Task: estimate the Stillinger-Weber (force field) result for Zn3S2Se [R3].
Answer: volume 21.0 Å³ per atom

Task: estimate the LDA result for theta-dinickel silicide.
Answer: volume 10.3 Å³ per atom
When it is measured, the volume is 10.51 Å³/atom (diffraction).

Q: What does r2SCAN give for perovskite cadmium metastannate (+1.5% [010] uniaxial strain)?
A: The lattice constant a is 5.593 Å, the lattice constant b is 8.040 Å, the lattice constant c is 5.469 Å, the density is 7.538 g/cm³, the mean distance to the nearest neighbour is 2.109 Å and the shortest distance from Cd to its first shell of neighbours is 2.263 Å.
Experimentally, CdSnO3 (distorted perovskite, Pnma) has a = 7.8 Å (pseudocubic cell, on the paper's own axes). Experimentally, unstrained CdSnO3 (perovskite type, Pnma) has a density of 7.615 g/cm³ (X-ray cell volume).

Task: estimate the PBE result for K2MgF4 [#139].
Answer: computed band gap 6.42 eV

Task: estimate the PBE result for Ca2TiSnO6 [Pmm2] (remark: without LO-TO splitting).
Answer: top optical phonon 757 cm⁻¹

Q: What does r2SCAN give for PbSb2O6-type strontium metaantimonate?
A: The volume is 14.5 Å³ per atom.
Experiment gives SrSb2O6 (P-31m) a volume of 14.35 Å³/atom (294 K, diffraction).

Task: estimate the rev-vdW-DF2 result for Mg2SnSiSb4 [I-4].
Answer: mean electron mass 0.06 electron masses

Task: estimate the r2SCAN result for PdAu2Sn [#156] (at 8 GPa).
Answer: lattice constant a 3.077 Å, lattice constant c 8.567 Å, density 14.63 g/cm³, mean distance to the nearest neighbour 2.738 Å and mean distance from the Sn site to its 12 nearest neighbours 2.919 Å

Task: estimate the MACE-MPA-0 (machine-learned potential) result for cubic tin monophosphide (-1.5% [001] uniaxial strain).
Answer: lowest optical phonon at the zone centre (negative if imaginary) 108.3 cm⁻¹

Task: estimate the SevenNet-l3i5 (machine-learned potential) result for In2Al2PAs3 [#25].
Answer: energy of formation -0.38 eV per atom

Task: estimate the PBEsol result for Cd2ZnF6 [#71].
Answer: density 6.174 g/cm³, mean distance to the nearest neighbour 2.207 Å, lattice constant a 3.760 Å, lattice constant b 5.269 Å, lattice constant c 10.97 Å and mean distance from the Cd site to its 8 nearest neighbours 2.313 Å

Task: estimate the PBEsol result for ZrHf2NbN4 [#65] (+1.2% [010] uniaxial strain).
Answer: volume 11.3 Å³ per atom